First-principles data

TaRe in Cmmm was studied in DFT (LDA), where its formation energy equals -0.19 eV/atom.
Within PW91, BaPbSO5 in Cm is found to have a formation energy of -1.84 eV/atom.
Within DFT-PBEsol, TaPO₅ in P4/nmm is found to have a formation energy of -2.66 eV/atom.
Within SevenNet-0 (machine-learned potential), HfTiGe₂O₈ in Pm is found to have a formation energy of -2.42 eV/atom.
Ru₂Fe₄CoNi₅ in I4mm was studied in PET-OMat-S (machine-learned potential), where its formation energy equals 0.04 eV/atom.
PdAu3 in C2/m was studied in DFT-PBE, where its formation energy equals -0.07 eV/atom. Experimentally, PdAu3 (alloy, Fm-3m) has a formation enthalpy of -32 kJ/mol (298 K, direct reaction calorimetry).
A sheet of NiP₂SnSe₆ in C2 (1L nanosheet) was studied in DFT-PBEsol (remark: doubtful: it includes the strain energy of another functional's geometry), where its formation energy equals -0.12 eV/atom.
Within DFT-PBE, ZnO (remark: doubtful: it includes the strain energy of another functional's geometry) is found to have a formation energy of -1.40 eV/atom. In experiments on ZnO (P63mc), the formation enthalpy is -350.5 kJ/mol (hexagonal, 298 K).
rhombohedral LaAlO3 in R-3c was studied in WC (remark: doubtful: it includes the strain energy of another functional's geometry), where its formation energy equals -3.40 eV/atom. When it is measured, the formation enthalpy is -1801.6 kJ/mol (perovskite, 298 K).
Zr₆C₂PN in R3 was studied in DFT-PBEsol (remark: doubtful: it includes the strain energy of another functional's geometry), where its formation energy equals -0.99 eV/atom.
Within MACE-MPA-0 (machine-learned potential), a sheet of Sn₂SiGeS₈ is found to have a formation energy of -0.33 eV/atom.
Within PET-OMat-S (machine-learned potential), KPbP in Imma is found to have a formation energy of -0.02 eV/atom.
Within rSCAN, rhombohedral NaNbO₃ in R3c (remark: doubtful: it includes the strain energy of another functional's geometry) is found to have a formation energy of -2.80 eV/atom. Experimentally, NaNbO3 (orthorhombic perovskite, Pbcm) has a formation enthalpy of -1299 kJ/mol (powder, 298 K, oxide melt solution calorimetry with thermochemical cycle).
Cu₆AsPS₈ in Pm was studied in DFT-PBE, where its formation energy equals -0.24 eV/atom.
Within DFT (LDA), a sheet of In₆Te₃Se₂S in Cm (1L nanosheet) (remark: doubtful: it includes the strain energy of another functional's geometry) is found to have a formation energy of -0.32 eV/atom.
Ga₁₂Te₉Se₂S in P31m was studied in DFT-PBE (remark: doubtful: it includes the strain energy of another functional's geometry), where its formation energy equals -0.39 eV/atom.
Within PBE+D3(BJ), 4H-SnS₂ is found to have a formation energy of -0.53 eV/atom. Experiment gives SnS2 (P-3m1) a formation enthalpy of -36.7 kcal/mol (298 K).
CrPt₃Se₈ in P2/m was studied in DFT (LDA) (remark: doubtful: it includes the strain energy of another functional's geometry), where its formation energy equals -0.37 eV/atom.
Within PBEsol+D3, Ge₃Sn₂SiN₈ in Pm is found to have a formation energy of -0.28 eV/atom.
Ge₂SnSiO₈ in P1 was studied in DFT-r2SCAN, where its formation energy equals -1.98 eV/atom.
Hf₂TiCo₃Ge₂Si in Pm was studied in RPBE (remark: doubtful: it includes the strain energy of another functional's geometry), where its formation energy equals -0.61 eV/atom.
InGaSc₂Al₄O₁₂ in P-1 was studied in DFT-PBE, where its formation energy equals -2.59 eV/atom.
Within revTPSS, a sheet of WMoS4 in Pm (1 layer) (remark: doubtful: it includes the strain energy of another functional's geometry) is found to have a formation energy of -0.87 eV/atom.
Within PET-OMat-S (machine-learned potential), BeZnTa₆Ga₂ in Amm2 is found to have a formation energy of -0.16 eV/atom.
chalcopyrite MgSiAs₂ was studied in r²SCAN+rVV10, where its formation energy equals -0.41 eV/atom.
Within DFT (LDA), D019 Mg₀.₂₅Cd₀.₇₅ (remark: doubtful: it includes the strain energy of another functional's geometry) is found to have a formation energy of -0.08 eV/atom. In the lab, it shows a formation enthalpy of -20.8 kJ/mol for MgCd3 (298 K).
ScBN₂ in Pmn2₁ was studied in DFT (LDA), where its formation energy equals -1.62 eV/atom.
Within AM05, FeCo2Ni3 in P4mm (remark: doubtful: it includes the strain energy of another functional's geometry) is found to have a formation energy of 0.00 eV/atom.
Within PET-MAD-S 1.6 (machine-learned potential), GeSc₂SeTe₃ in Imm2 is found to have a formation energy of -1.03 eV/atom.
Bi₂Sb₂S₃Se₃ in Cm was studied in PBE+D3(BJ), where its formation energy equals -0.34 eV/atom.
Within DFT-PBEsol, PtLiAgH₂ in C2/c is found to have a formation energy of -0.21 eV/atom.
ordered AlP₀.₂₅Sb₀.₇₅ in Amm2 was studied in DFT-PBEsol, where its formation energy equals -0.17 eV/atom.